Calculations on the cesium calcium chromium fluoride Cs₂CaCrF₆ (P4/mmm, tetragonal) with r2SCAN+U yield a magnetic moment per atom of 0.00 μB per atom.

With DFT-r2SCAN, we obtain for MnO₂ (manganese dioxide) (Pbcn, orthorhombic) a max. atomic moment of 2.40 μ_B, a saturation magnetization of 0.00 T and an energy advantage of parallel spin alignment over the best alternative arrangement of -46 meV per magnetic atom. In the lab, MnO2 (P42/mnm) shows an ordered moment of 2.34 μB (for Mn).

With DFT-r2SCAN, we obtain for the zinc hafnium nitride ZnHfN₂ (P3m1, trigonal) a theoretical minimum direct band gap of 2.93 eV.

With DFT-PBE, we obtain for the silver nickel oxide Ag₂NiO₂ (C2/m, monoclinic) a ρ_calc of 8.16 g cm⁻³, a decomposition energy (negative if stable) of 47 meV per atom, an E_coh of 3.63 eV/atom and a DOS at the Fermi level of 0.40 per eV per atom.

Calculations on the cobalt nickel boride CoNi₃B₂ (Fmm2, orthorhombic) with DFT-r2SCAN yield a bulk modulus B of 272 GPa.

Calculations on Fe1 I1 K2 O6 (R3̄m, rhombohedral) with r2SCAN+U yield a ρ_calc of 4.44 g cm⁻³ and a decomposition energy (negative if stable) of 23 meV per atom.

Calculations on Na₃MoCl₆ (sodium hexachloromolybdate(III)) (P3̄1c, trigonal) with r2SCAN+U+rVV10 yield a V/N of 24.4 Å3/atom. Experimentally, it has a volume of 25.05 Å³/atom (293 K, diffraction).

Calculations on Cr2 O7 Si2 (P3̄1m, trigonal) with r2SCAN+U yield a magnetic moment per atom of 0.00 μB per atom.

With r2SCAN+rVV10, we obtain for ordered OsGe₀.₂₅Si₀.₇₅ (R3, rhombohedral) a V/N of 13.7 Å3/atom.

Calculations on the yttrium copper zinc phosphide YCuZnP₂ (P3m1, trigonal) with DFT-PBE yield a V/N of 17.9 Å3/atom.

Calculations on the lead bismuth iron selenide PbBiFeSe₄ (Imm2, orthorhombic) with r2SCAN linear response, Monte Carlo yield a linear-response Néel temperature TN of 450 K.

With DFT-r2SCAN, we obtain for the palladium silver boride Pd₆Ag₂B (P3̄m1, trigonal) a bulk modulus B of 154 GPa.

With DD-r2SCANH with spin-orbit coupling, we obtain for Rb2KSc(BO3)2 (P-3m1) an Eg^dir − Eg (DD-r2SCANH) of 0.00 eV.

Calculations on As1 Mn2 N1 Y1 (Cmcm, orthorhombic) with DFT-r2SCAN yield a theoretical band gap of 0.00 eV.

With DFT-r2SCAN, we obtain for the zirconium aluminum carbide Zr₂Al₃C₄ (P3m1, trigonal) a shear modulus of 152 GPa and a Young's modulus E of 364 GPa. In experiments on Zr2Al3C4 (P63mc), the shear modulus is 152 GPa (ceramic) and the Young's modulus is 362 GPa (ceramic).

With DFT-r2SCAN, we obtain for the magnesium rhenium oxide Mg₂ReO₄ (Imm2, orthorhombic) a theoretical minimum direct band gap of 1.63 eV.

Calculations on the lithium magnesium boride LiMgB (P6₃/mmc, hexagonal) with DFT-r2SCAN yield an E_form of -0.12 eV/atom.

With the Bethe-Salpeter equation (on r2SCAN's bands), we obtain for Fr3Bi2Cl9 (R3m) (gap: HSE06) a BSE-calculated electron–hole binding energy of the lowest-lying spin-singlet exciton of 1.062 eV, an energy separation from S1 to the first bright excitonic state of 150 meV, a first bright exciton's total oscillator strength of 0.48 per nm³, a lowest bright exciton oscillator strength for optimally polarised light of 0.7 per nm³ and an exciton singlet–triplet splitting of 784.3 meV.

With DFT-r2SCAN, we obtain for the sodium silver fluoride NaAg₂F₆ (C2/c, monoclinic) a max. atomic moment of 0.42 μ_B, a saturation magnetization of 0.00 T and an energy advantage of parallel spin alignment over the best alternative arrangement of -8 meV per magnetic atom.

Calculations on Fe2 H1 O4 (Pmc2₁, orthorhombic) with r2SCAN+rVV10 yield an E_form of -1.43 eV/atom.

With r2SCAN+U, we obtain for CoFe3O6 (C2) an E_form of -1.50 eV/atom.

With DFT-HSE06, we obtain for Li₂GeO₃ (lithium metagermanate) (Cmc2₁, orthorhombic) a theoretical minimum direct band gap of 5.73 eV. Measurements on it find an optical gap of 6.0 eV.

With DFT-HSE06, we obtain for the lithium cadmium iodide Li₂CdI₄ (R3m, rhombohedral) a theoretical band gap of 2.22 eV.

With PBE force theorem, Monte Carlo, we obtain for the barium iron palladium arsenide BaFePdAs₂ (I4/mmm, tetragonal) (transition: Néel) an antiferromagnetic ordering temperature T_N (force theorem) of 247 K.